Compound  Space group  Method  Computed band gap [eV]  observed
AlNaSi  P4/nmm, #129  HSE06  0.00  band gap 0 eV (a metal, no gap)
WLiF₄  P2/c, #13  r²SCAN+U  3.87  -